| Crystal | Space group | Case | Method | Remark | Result | experiment |
|---|---|---|---|---|---|---|
| CoNi₃Ge₂Si₂ | P4mm, tetragonal | uniaxially strained by -0.8% along [001] | GGA-PBEsol | - | density of states within about 0.2 eV of the Fermi level 0.224 states/eV per atom; energy relative to the unstrained cell 0.745 meV/atom; uniaxial stress, positive in tension -2.441 GPa | - |
| Hf2ZrMoN4 | P3m1 | - | GGA-PBEsol | - | lattice constant a 3.041 Å; lattice constant c 11.36 Å; density 10.95 g/cm³; mean distance to the nearest neighbour 2.234 Å; shortest distance from Zr to its first shell of neighbours 2.307 Å; longest distance from Zr to its first shell of neighbours 2.327 Å | - |
| SrNi2As2 | I4/mmm | at 1.5 GPa | GGA-PBEsol | - | density of states within about 0.2 eV of the Fermi level 0.573 states/eV per atom | - |
| CsMoF3 | Pm-3m | - | GGA-PBE | doubtful: it includes the strain energy of another functional's geometry | energy of formation -1.7 eV per atom | - |
| Mg₂Cd₄HgSe₇ | R3m, rhombohedral | - | GGA-PBEsol | - | mean electron mass 0.05 electron masses | - |
| BaSrHf₂O₆ | R3m, rhombohedral | - | HSEsol | - | calculated smallest direct gap 5.138 eV | - |
| ordered Zr₀.₅Ti₀.₅O₂ | I4̄m2, tetragonal | - | PW91 | - | calculated smallest direct gap 2.495 eV | Zr0.5Ti0.5O2 (alloy, Pbcn): band gap 3.65 eV (diffuse reflectance at room temperature) |
| BiSbSeTe₂ | - | two-dimensional (2D) nanosheet | HSEsol | - | calculated smallest direct gap 1.423 eV | - |
| BiSbTe₃ | - | two-dimensional (2D) nanosheet | r²SCAN | doubtful | ionization potential 5.4 eV | - |
| Li₇Mn₄IrO₁₂ | C2, monoclinic | - | MACE-MPA-0 (machine-learned potential) | - | lowest optical phonon at the zone centre (negative if imaginary) 58.16 cm⁻¹ | - |
| CrMnSTe | P3m1, trigonal | - | SevenNet-l3i5 (machine-learned potential) | - | bulk modulus 63 GPa | - |
| TaMoCo6 | P4/mmm | at 2.5 GPa | GGA-PBE | - | calculated band gap 0.0 eV | - |
| Co₂AuBi | P2₁, monoclinic | P = 4 GPa | r²SCAN | - | density of states within about 0.2 eV of the Fermi level 0.527 states/eV per atom; spin polarisation near the Fermi level -49.18 %; largest spin moment on one atom 1.896 μB | - |
| Tl₆SiGeF₁₄ | Cmmm, orthorhombic | +1.2% biaxial strain parallel to (100) | r²SCAN | doubtful | hole mass (harmonic mean over directions) 1.191 m_e | - |
| Cd₅ZnS₃Se₃ | P3m1, trigonal | -1% biaxial strain parallel to (0001) | PET-OMat-S (machine-learned potential) | - | volume 27 Å³ per atom | - |
| In₂GeSnO₇ | Cm, monoclinic | - | r²SCAN | - | hole mass (harmonic mean over directions) 2.093 m_e | - |